First-principles data

Q: What does strained cells' levels (r²SCAN, without spin-orbit coupling) give for ordered In0.125Ga0.875As [#216]?
A: The deformation potential E_def of the valence band is 2.1 eV.

Task: estimate the HSE06 result for Sr2Sc2O5 [#46].
Answer: calculated band gap E_g 4.75 eV

Q: What does r²SCAN+rVV10, averaged at 300 K give for AgZn2InTe4 [#121]?
A: The mean hole effective mass m_h* is 0.48 m₀.

Q: What does r²SCAN give for B2 ScAu?
A: The formation enthalpy is -0.86 eV per atom.
In the lab, it shows a formation enthalpy of -152 kJ/mol, or -0.789 eV/atom.

Q: What does HSE06 give for AgBSe2 [I-42d]?
A: The calculated band gap E_g is 2.62 eV.

Q: What does revTPSS give for Ca2BeSi2O7 [#113]?
A: The theoretical density is 3.09 g/cm^3.
Measurements on it find a density of 3.113 g/cm³ (gugiaite, X-ray density).

Task: estimate the r²SCAN result for AsTe [Fm-3m].
Answer: total magnetic moment per atom 0.00 μ_B/atom

Q: What does r²SCAN give for a LaOsGe3(100) slab [#107]?
A: The work function Φ is 4.14 eV.